NaSnAs (P63mc): calculated and measured properties

### Direct gap
| source | value | notes |
|---|---|---|
| G0W0@r²SCAN | 1.24 eV | calculated |
| r2SCAN | 0.85 eV | calculated |
| r²SCAN+rVV10 | 0.87 eV | calculated |
| PBEsol+D3 | 0.56 eV | calculated |
| SCAN | 0.82 eV | calculated |
| B3PW91 | 1.39 eV | calculated |
| PBE | 0.40 eV | calculated |
| GW (G0W0@PBE) | 0.94 eV | calculated |
| rev-vdW-DF2 | 0.39 eV | calculated |
| HSE06 | 1.00 eV | calculated |
| WC | 0.42 eV | calculated |
| HSE06+D3(BJ) | 1.03 eV | calculated |
| PBEsol | 0.50 eV | calculated |
| r²SCAN+D3(BJ) | 0.88 eV | calculated |
| expt. | 0.76 eV | smallest direct gap, powder, diffuse reflectance |

### Band gap
| source | value | notes |
|---|---|---|
| B3PW91 | 1.04 eV | calculated |
| GW (G0W0@r²SCAN) | 1.00 eV | calculated |
| PBEsol+D3 | 0.16 eV | calculated |
| HSE06+D3(BJ) | 0.62 eV | calculated |
| rev-vdW-DF2 | 0.18 eV | calculated |
| PBE | 0.22 eV | calculated |
| GW (G0W0@PBE) | 0.57 eV | calculated |
| HSE06@PBE | 0.70 eV | calculated |
| r²SCAN+D3(BJ) | 0.47 eV | calculated |
| r2SCAN | 0.54 eV | calculated |
| PBEsol | 0.21 eV | calculated |
| HSE06 | 0.65 eV | calculated |
| HSEsol | 0.71 eV | calculated |
| MN15 | 1.75 eV | calculated |
| expt. | 0.65 eV | powder, diffuse reflectance |

### Lattice constant a
| source | value | notes |
|---|---|---|
| r2SCAN | 4.031 Å | calculated |
| r²SCAN+D3(BJ) | 4.009 Å | calculated |
| PBEsol | 4.003 Å | calculated |
| expt. | 4.015 Å | single crystal, 300 K, single-crystal X-ray diffraction |

### Lattice constant c
| source | value | notes |
|---|---|---|
| PBEsol | 11.66 Å | calculated |
| r2SCAN | 11.63 Å | calculated |
| r²SCAN+D3(BJ) | 11.43 Å | calculated |
| expt. | 11.766 Å | single crystal, 300 K, single-crystal X-ray diffraction |